First-principles data

crystal	symmetry	system	experiment	method	remark	result
delafossite CuInO<sub>2</sub>	-	-	-	PBE0	-	calculated smallest direct gap 3.399 eV
Ca-Zn-Al compound CaZnAl<sub>6</sub>	No. 123	-	-	vdW-DF-cx	-	density of states within about 0.2 eV of the Fermi level 0.300 states/eV per atom
rock-salt TaC	No. 225	-	-	HSEsol	-	density of states within about 0.2 eV of the Fermi level 0.247 states/eV per atom; mean Fermi velocity 12.09 10⁵ m/s
Ti3Li	P4/mmm	-	-	WC	doubtful: it includes the strain energy of another functional's geometry	formation energy 0.2 eV/atom
Hf4Zr	I4/m	on the lattice of Sc4Zr	-	rev-vdW-DF2	-	density of states within about 0.2 eV of the Fermi level 1.543 states/eV per atom
Mg-Nb-Cu-Ni compound MgNbCuNi	No. 216	-	-	DFT-LDA	-	volume 14 Å³/atom
Ni-Sn compound Ni<sub>3</sub>Sn<sub>4</sub>	No. 12	at p = 10 GPa	Ni3Sn4 (C2/m): a = 12.214, b = 4.06, c = 5.219 Å (diffraction, on the paper's own axes); Ni3Sn4 (C2/m) at ambient pressure: density 8.65 g/cm³ (298 K)	r²SCAN	-	lattice constant a 11.87 Å; lattice constant b 3.959 Å; lattice constant c 5.094 Å; density 9.378 g/cm³; mean distance to the nearest neighbour 2.525 Å; shortest distance from Ni to its first shell of neighbours 2.476 Å
GeSi<sub>3</sub>	No. 115	at p = 3 GPa	-	HSE03	-	calculated smallest direct gap 1.024 eV
Cs<sub>2</sub>SrMnI<sub>6</sub> (cesium strontium manganese iodide)	No. 225	-	-	HSEsol	-	net magnetic moment 0.5 μB/atom
ScSnIO<sub>6</sub>	No. 149	-	-	BLYP	-	calculated smallest direct gap 1.223 eV
Cr-Au compound CrAu<sub>3</sub>	No. 221	-	-	r²SCAN	-	volume 17 Å³/atom
Ba-Rh-Ag compound BaRhAg<sub>2</sub>	No. 166	-	-	GGA-PBEsol	without LO-TO splitting	highest zone-center phonon frequency 193 cm-1
V-Pt-Zn compound V<sub>2</sub>Pt<sub>3</sub>Zn	No. 123	-	-	PET-OMAD-S (machine-learned potential)	-	formation energy -0.6 eV/atom
NiCoSi<sub>2</sub> (nickel cobalt silicide)	No. 4	-	-	optB88-vdW	-	density of states within about 0.2 eV of the Fermi level 0.402 states/eV per atom
Cr-Co-Ni compound CrCoNi<sub>3</sub>	No. 8	-	-	PET-OMat-S (machine-learned potential)	-	bulk modulus 184 GPa
Sn3S2Se4	P-3m1	+3% biaxial strain in the (0001) plane	-	r²SCAN+D3(BJ)	-	energy relative to the unstrained cell 18.17 meV/atom; mean in-plane stress, positive in tension 3.672 GPa
Eu2NiPdZn2Al4	Amm2	-	-	r²SCAN+SOC	doubtful: it includes the strain energy of another functional's geometry	energy of mixing from EuNiZnAl2 and EuPdZnAl2 in the I4mm structure -0.173 meV/atom
TiGe<sub>3</sub>C<sub>4</sub>	No. 156	-	-	GGA-PBEsol	-	volume 12 Å³/atom
KLa<sub>2</sub>NbO<sub>6</sub> (potassium lanthanum niobium oxide)	No. 12	(010)-plane biaxial strain: +1.5%	-	evGW0@r²SCAN	-	calculated band gap 5.9 eV
K2MgZnF6	Fm-3m	-	-	DFT-LDA	-	mean electron effective mass 0.51 m_e
HfZrS<sub>3</sub>Te	No. 8	(100)-plane biaxial strain: -1.5%	-	HSE06+D3(BJ)	-	energy relative to the unstrained cell 5.192 meV/atom; mean in-plane stress, positive in tension -2.349 GPa
NbVRuC (niobium vanadium ruthenium carbide)	No. 187	-	-	GGA-PBEsol	without LO-TO splitting	highest zone-center phonon frequency 674 cm-1
Zn-Ru-Ga compound ZnRuGa	No. 47	-	-	DFT-LDA	-	lowest optical phonon at the zone centre (negative if imaginary) 112.3 cm⁻¹
Ag<sub>2</sub>B (silver boride)	No. 58	using the Pt<sub>2</sub>B cell parameters	-	HSE	-	density of states within about 0.2 eV of the Fermi level 0.433 states/eV per atom
ZnTiO<sub>3</sub> (zinc titanium oxide)	No. 36	-	-	r²SCAN+D3(BJ)	-	hole mass (harmonic mean over directions) 1.828 m_e
HgBe<sub>4</sub>STe<sub>4</sub>	No. 160	-	-	r²SCAN	-	formation energy -0.4 eV/atom
Cd2Zn2SeTe3	Cm	-	-	PET-MAD-S 1.6 (machine-learned potential)	without LO-TO splitting	highest zone-center phonon frequency 183 cm-1
BaAu2Sn2	P21/m	-	BaAu2Sn2 (P4/nmm): volume 25.76 Å³/atom (273 K, diffraction)	PET-OMat-S (machine-learned potential)	-	volume 27 Å³/atom
1T-HfSe2	P-3m1	-	-	r²SCAN+rVV10	-	volume 25 Å³/atom
Pd-Cu-Ga compound PdCuGa<sub>2</sub>	No. 123	-	-	PET-OMAD-S (machine-learned potential)	-	volume 14 Å³/atom
Ba<sub>2</sub>AuSi (barium gold silicide)	No. 160	-	-	GGA-PBEsol	-	elastic constant C13 5.52 GPa; elastic constant C33 27.69 GPa; elastic constant C44 1.74 GPa; Drude plasma energy (mean over directions) 2.607 eV; Drude plasma energy (in the basal plane) 2.912 eV; Drude plasma energy (along c) 1.853 eV
Sn<sub>3</sub>Ge<sub>2</sub>Si	No. 44	-	-	GGA-PBEsol	without LO-TO splitting	highest zone-center phonon frequency 365 cm-1